Lattice constant c: theory against experiment

### Sr2Cu3O4Cl2 (I4/mmm)
| source | value | notes |
|---|---|---|
| DFT-PBEsol | 12.67 Å | calculated |
| DFT (LDA) | 12.34 Å | calculated |
| expt. | 12.591 Å | diffraction |
| expt. | 12.52 Å | - |

### PdPtF6 (R-3)
| source | value | notes |
|---|---|---|
| DFT-PBEsol | 14.43 Å | calculated |
| DFT-PBE | 14.41 Å | calculated |
| DFT-r2SCAN | 14.48 Å | calculated |
| expt. | 14.18 Å | LiSbF6 type |
| expt. | 14.316 Å | single crystal, X-ray diffraction |

### Ta3FeS6 (P6322)
| source | value | notes |
|---|---|---|
| DFT-PBEsol | 11.44 Å | calculated |
| expt. | 12.289 Å | ordered 2s-NbS2 superstructure, X-ray powder diffraction |

### barringerite (Fe2P)
| source | value | notes |
|---|---|---|
| DFT-PBE | 3.43 Å | calculated |
| DFT-r2SCAN | 3.4 Å | calculated |
| DFT (LDA) | 3.414 Å | calculated |
| OFR2 | 3.394 Å | calculated |
| r2SCANh | 3.372 Å | calculated |
| expt. | 3.45 Å | C22 type |
| expt. | 3.456 Å | Fe2P type |
| expt. | 3.46 Å | C22 type |
| expt. | 3.465 Å | - |

### Ba4Pb3O10 (I4/mmm)
| source | value | notes |
|---|---|---|
| DFT-r2SCAN | 30.38 Å | calculated |
| expt. | 30.217 Å | neutron powder diffraction |

### EuZn2Ge2 (P4/nmm)
| source | value | notes |
|---|---|---|
| DFT-PBE | 10.61 Å | calculated |
| DFT-PBEsol | 10.41 Å | calculated |
| PBE+U | 10.8 Å | calculated |
| expt. | 10.793 Å | single crystal, single-crystal X-ray diffraction |

### GdCo2B2 (I4/mmm)
| source | value | notes |
|---|---|---|
| DFT-PBEsol | 9.416 Å | calculated |
| expt. | 9.537 Å | body-centred tetragonal, polycrystal, XRD Rietveld refinement |

### YbMg2Sb2 (P-3m1)
| source | value | notes |
|---|---|---|
| DFT-PBEsol | 7.407 Å | calculated |
| DFT-r2SCAN | 7.454 Å | calculated |
| expt. | 7.54 Å | X-ray diffraction |

### LaPd2Al3 (P6/mmm)
| source | value | notes |
|---|---|---|
| DFT-PBEsol | 4.217 Å | calculated |
| DFT-r2SCAN | 4.256 Å | calculated |
| expt. | 4.227 Å | diffraction |

### K3Mn2Cl7 (I4/mmm)
| source | value | notes |
|---|---|---|
| DFT-PBE | 25.61 Å | calculated |
| expt. | 25.325 Å | K3Mn2Cl7 type, tetragonal, X-ray powder diffraction |

### RbH8AlN4 (P4/n)
| source | value | notes |
|---|---|---|
| DFT-PBEsol | 5.181 Å | calculated |
| expt. | 5.386 Å | - |

### tetragonal spinel LiZnNbO4
| source | value | notes |
|---|---|---|
| DFT-PBEsol | 8.348 Å | calculated |
| expt. | 8.402 Å | tetragonally distorted spinel |